Computed values

Hf2CoRhSb2 [Pm] was studied in r2SCAN with spin–orbit coupling, where its r2SCAN gap with the coupling equals 0.93 eV.
Ag2PdCl6 [Pnnm] was studied in r2SCAN with spin–orbit coupling, where its r2SCAN gap with the coupling equals 0.64 eV.
C6H6Cl2KNO3S [P21/c] was studied in r2SCAN with spin–orbit coupling, where its r2SCAN gap with the coupling equals 3.42 eV.
AcOBr [P4/nmm] was studied in r2SCAN with spin–orbit coupling, where its r2SCAN gap with the coupling equals 4.56 eV.
Within r2SCAN with spin–orbit coupling, C15H8N2OS [P21] is found to have a r2SCAN gap with the coupling of 2.00 eV.
C14H20N2S2 [P21/c] was studied in r2SCAN with spin–orbit coupling, where its r2SCAN gap with the coupling equals 2.60 eV.
SrSiAs2 [C2/c] was studied in r2SCAN with spin–orbit coupling, where its r2SCAN gap with the coupling equals 1.10 eV.
Ca2B6O11 [P21/c] was studied in r2SCAN with spin–orbit coupling, where its r2SCAN gap with the coupling equals 6.31 eV.
Within r2SCAN with spin–orbit coupling, Mg2PSe [Cmmm] is found to have a r2SCAN gap with the coupling of 1.65 eV.
In experiments on CsTe2O6 (R-3m), the band gap is 1.36 eV (powder, diffuse reflectance). CsTe2O6 [R-3m] was studied in r2SCAN with spin–orbit coupling, where its r2SCAN gap with the coupling equals 0.97 eV.
Within r2SCAN with spin–orbit coupling, MgCd2ZnTe4 [I-4] is found to have a r2SCAN gap with the coupling of 1.53 eV.
Ba2Au2HgH6 [C2/m] was studied in r2SCAN with spin–orbit coupling, where its r2SCAN gap with the coupling equals 0.79 eV.
sinhalite (MgAlBO4) was studied in r2SCAN with spin–orbit coupling, where its r2SCAN gap with the coupling equals 7.16 eV.
Within r2SCAN with spin–orbit coupling, Cs2CaGeBr6 [Fm-3m] is found to have a r2SCAN gap with the coupling of 3.52 eV.
Within r2SCAN with spin–orbit coupling, BaHf(BO3)2 [R-3] is found to have a r2SCAN gap with the coupling of 5.40 eV.
Within r2SCAN with spin–orbit coupling, Ba2B6O9(OH)4 [P21] is found to have a r2SCAN gap with the coupling of 6.06 eV.
Within r2SCAN with spin–orbit coupling, HgZnS2 [R3m] is found to have a r2SCAN gap with the coupling of 0.77 eV.
Within r2SCAN with spin–orbit coupling, RbBa2ReO6 [P21/c] is found to have a r2SCAN gap with the coupling of 2.42 eV.
C8H14N2O9Sr [C2/c] was studied in r2SCAN with spin–orbit coupling, where its r2SCAN gap with the coupling equals 4.92 eV.
Within r2SCAN with spin–orbit coupling, Li2AgSbS4 [I-4] is found to have a r2SCAN gap with the coupling of 1.74 eV.
CaTi2O5 [Pmmn] was studied in r2SCAN with spin–orbit coupling, where its r2SCAN gap with the coupling equals 3.53 eV.
Within r2SCAN with spin–orbit coupling, AuSnSbTe3 [P21/m] is found to have a r2SCAN gap with the coupling of 0.36 eV.
Within r2SCAN with spin–orbit coupling, Ca3SeO6 [R-3] is found to have a r2SCAN gap with the coupling of 2.99 eV.
Na4BiH [C2/m] was studied in r2SCAN with spin–orbit coupling, where its r2SCAN gap with the coupling equals 0.82 eV.
Within r2SCAN with spin–orbit coupling, La2YCuS5 [Pnma] is found to have a r2SCAN gap with the coupling of 0.89 eV.
Within r2SCAN with spin–orbit coupling, ilmenite-type ZnGeO3 is found to have a r2SCAN gap with the coupling of 3.19 eV.
LiAg2CuCl4 [Pmn21] was studied in r2SCAN with spin–orbit coupling, where its r2SCAN gap with the coupling equals 1.30 eV.
Within r2SCAN with spin–orbit coupling, BaThN2 [P63/mmc] is found to have a r2SCAN gap with the coupling of 0.61 eV.
Within r2SCAN with spin–orbit coupling, Rb2In2Sb2O [C2/m] is found to have a r2SCAN gap with the coupling of 0.75 eV.
nowackiite (Cu6Zn3As4S12) was studied in r2SCAN with spin–orbit coupling, where its r2SCAN gap with the coupling equals 0.91 eV.
Within r2SCAN with spin–orbit coupling, RbLaPtO3 [C2/m] is found to have a r2SCAN gap with the coupling of 0.92 eV.
LiBC [P63/mmc] was studied in r2SCAN with spin–orbit coupling, where its r2SCAN gap with the coupling equals 1.09 eV.